According to LDA, Cu4HfPd in #216 has a formation energy of -0.35 eV/atom. At the TPSS level, BNaO4Ti in #82 shows a calculated smallest direct gap of 4.354 eV. At the r²SCAN level, PSTi in #71 (remark: without LO-TO splitting) shows a highest zone-center phonon of 429 cm-1. At the GFN1-xTB (tight binding) level, AlAsGaP in #160 (ε_[0001] = -3%, uniaxial) (remark: without LO-TO splitting) shows a highest zone-center phonon of 410 cm-1. At the HSE06+D3(BJ) level, iron monosulfide in #129 (ε_[100] = +2%, uniaxial) shows a lowest optical phonon at the zone centre (negative if imaginary) of 268.6 cm⁻¹. According to r²SCAN, CN5Ti5V in #156 has a formation energy of -1.68 eV/atom. At the HSE level, CoSi2 in I4/mcm (at 3 GPa) shows a volume of 11.5 Å³/atom. Measurements on CoSi2 (Fm-3m) at ambient pressure find a volume of 12.87 Å³/atom (diffraction). At the HSE level, CdO in Fm-3m (-0.75% biaxial strain in the (110) plane) shows a calculated band gap of 0.89 eV. Experiment gives unstrained CdO (Fm-3m) an optical gap of 2.5 eV.